DFT results

PBE0@PBE gives the (11$\bar{2}$0) facet of alpha-AlH$_3$ (4.5 Å thick) a calculated lowest direct band-gap energy E$_{dir}$ of 4.897 eV. In experiments on bulk AlH3 (R-3c), the optical gap is 3.72 eV (powder, UV-vis diffuse reflectance absorption edge).
r2SCAN+rVV10 predicts that a 2D form of trigonal AgAlSb$_2$Se$_5$ (P3m1, trigonal) (1 layer thick) (remark: doubtful) has a vacuum work function of 3.99 eV.
rSCAN predicts that the (110) facet of cubic CoF$_6$NaRb$_2$ (Fm$\bar{3}$m, cubic) (6.1 Å thick) has an ionization potential of 6.33 eV.
GGA-PBEsol gives the (11$\bar{2}$0) facet of hexagonal AlCu (P$\bar{6}$m2, hexagonal) (12.4 Å thick) an electronic DOS in a window of about ±0.2 eV centered on the Fermi energy of 0.298 states/eV per atom.
HSE06@PBE predicts that the (11$\bar{2}$0) facet of rhombohedral AlGaO$_3$ (R$\bar{3}$, rhombohedral) (7.4 Å thick) has a calculated lowest direct band-gap energy E$_{dir}$ of 3.890 eV. When AlGaO3 (alloy, R-3c) is measured, the band gap is 6.45 eV (film, XPS energy-loss onset).
BLYP gives the (100) facet of D022 Al$_3$Ti (I4/mmm, tetragonal) (11.5 Å thick) a calculated VBM–CBM gap of 0.00 eV. When bulk Al3Ti (phase not stated) is measured, the band gap is 0 eV (metallic, no gap).
MACE-MPA-0+D3(BJ) (machine-learned potential) predicts that a neutral vacancy on the S sublattice ($\mathrm{V_{S}}$) (site 3 of 4) in trigonal Ga$_3$InS$_4$ (P3m1, trigonal) (pure-element reservoirs, 32-atom supercell) has an E$_{form}$ of 3.14 eV.
PET-MAD-S 1.6 (machine-learned potential) gives monoclinic NbP$_2$ (C2/m, monoclinic) an E$_f$ of -0.76 eV per atom.
GLLB-SC gives 3R-MoSe2 (R3m) a calculated lowest direct band-gap energy E$_{dir}$ of 1.853 eV. When MoSe2 (2H, P63/mmc) is measured, the smallest direct gap is 1.69 eV (single crystal, 77 K, A exciton series limit, E perpendicular to c, exciton absorption series).
PET-OMat-S (machine-learned potential) gives cubic AgRh$_3$ (Pm$\bar{3}$m, cubic) a v$_t$ (polycrystal) of 2.571 km s⁻¹ and a Θ$_D$ (elastic) of 348.8 K.
r²SCAN predicts that Cs2Os4O11N (P1) (far pair) has an electronic DOS in a window of about ±0.4 eV centered on the Fermi energy of 0.515 states/eV per atom and a pairwise interaction energy ΔE$_{int}$ (positive = repulsive) of 0.156 eV.
rev-vdW-DF2 predicts that a 2D form of hexagonal BP (P6$_3$/mmc, hexagonal) (3 ML) has a calculated lowest direct band-gap energy E$_{dir}$ of 0.185 eV. When BP (F-43m) is measured, the smallest direct gap is 4.25 eV (film, photo- and electroreflectance).
PBE+D3(BJ) gives triclinic MoS$_8$TaW$_2$ (P1, triclinic) an E$_f$ of -1.02 eV per atom.
GGA-PBE gives trigonal AlAsGaN (P3m1, trigonal) a cell volume per atom of 16.7 Å³ per atom.
HSE06@PBE predicts that the (100) facet of rutile-type O$_2$Zr (12.3 Å thick) has a calculated VBM–CBM gap of 5.63 eV. When O2Zr (phase not stated) is measured, the band gap is 5.8 eV (gate oxide).
GGA-PBE predicts that the (010) facet of orthorhombic GeSi$_5$W$_3$ (Imm2, orthorhombic) (19.5 Å thick) has a γ$_{surf}$ of 2.69 J m⁻².